DFT results

chalcopyrite AgGaS2, (110) surface plane, 8.2 Å thick film by DFT-LDA → electron affinity 4.74 eV
SiO2 (space group Pna21), (010) surface, 7.0 Å film by DFT (PBEsol) → electron affinity 4.36 eV [lab value: SiO2 (phase not stated): electron affinity 0.9 eV]
Hf2Pt2Se3S5, sheet by HSE06 hybrid DFT → electron affinity 4.51 eV
tetragonal Br2Cs2I4Sn (space group I4/mmm, #139), (101) surface plane, 13.6 Å thick film by vdW-DF2 → electron affinity 5.19 eV
HfOS (space group P213), (001) surface, 11.3 Å film by PBE0@PBE → electron affinity 2.06 eV
monoclinic InSe, 2D slab, 2L by r2SCAN meta-GGA → electron affinity 3.80 eV [lab value: InSe (layered, R3m): electron affinity 4.45 eV (few layers)]
orthorhombic CaCl2 (space group Pnnm), (010) surface, 9.6 Å film by DFT (PBEsol) → electron affinity 2.54 eV
rhombohedral BiSbSe3 (space group R3m, #160), 2D slab, 3L by r²SCAN+D4 (remark: doubtful) → electron affinity 4.92 eV
baddeleyite-type NbNO (space group P21/c), (010) surface, 5.0 Å film by DFT (PBEsol) → electron affinity 2.29 eV
trigonal Cd6S3Se2Te (space group P31m, #157), (10-10) surface plane, 19.5 Å thick film by DFT (PBE) → electron affinity 4.58 eV
NaCl-type BaS, (110) surface plane, 6.8 Å thick film by DFT (PBEsol) → electron affinity 2.36 eV [lab value: BaS (cubic, Fm-3m): electron affinity 0.84 eV (800 K)]
AsSi, 2D slab by vdW-DF-cx → electron affinity 3.84 eV
trigonal Al2InN3 (space group P3m1, #156), (11-20) surface plane, 8.1 Å thick film by r2SCAN meta-GGA → electron affinity 3.84 eV
Pt4S4Se3Te, 2D slab by DFT (PBEsol) (remark: doubtful) → electron affinity 4.95 eV
monoclinic ordered PbS0.8Se0.2 (space group C2/m, #12), (100) surface plane, 18.5 Å thick film by PW91 → electron affinity 3.94 eV
orthorhombic Cd2S2SeZn (space group Imm2, #44), (010) surface plane, 4.1 Å thick film by PW91 → electron affinity 3.57 eV
rhombohedral ordered Rb0.5K0.5H (space group R-3m, #166), (11-20) surface plane, 6.2 Å thick film by HSE06+D3(BJ) → electron affinity 0.87 eV
monoclinic HfPtS4 (space group P2/m, #10), 2D slab, 2L by HSE06@PBE → electron affinity 4.91 eV
Ge7C (space group Cm), (010) surface, 9.5 Å film by r2SCAN meta-GGA → electron affinity 4.62 eV
monoclinic ordered PtS0.5Se1.5 (space group Cm, #8), 2D slab, 2L by DFT-LDA (remark: doubtful) → electron affinity 5.13 eV
KSn2AsBr2 (space group P-6m2), (11-20) surface, 4.2 Å film by r2SCAN meta-GGA → electron affinity 3.14 eV
monoclinic Al3Ga2N6Sc (space group C2/m, #12), (010) surface plane, 8.9 Å thick film by DFT (PBE) → electron affinity 4.70 eV
rhombohedral As2Ga2In3P3 (space group R3m, #160), (11-20) surface plane, 8.2 Å thick film by PBE+D3 → electron affinity 3.93 eV
tetragonal O2Zr, (100) surface plane, 3.6 Å thick film by TPSS → electron affinity 2.37 eV [lab value: O2Zr (phase not stated): electron affinity 2.07 eV]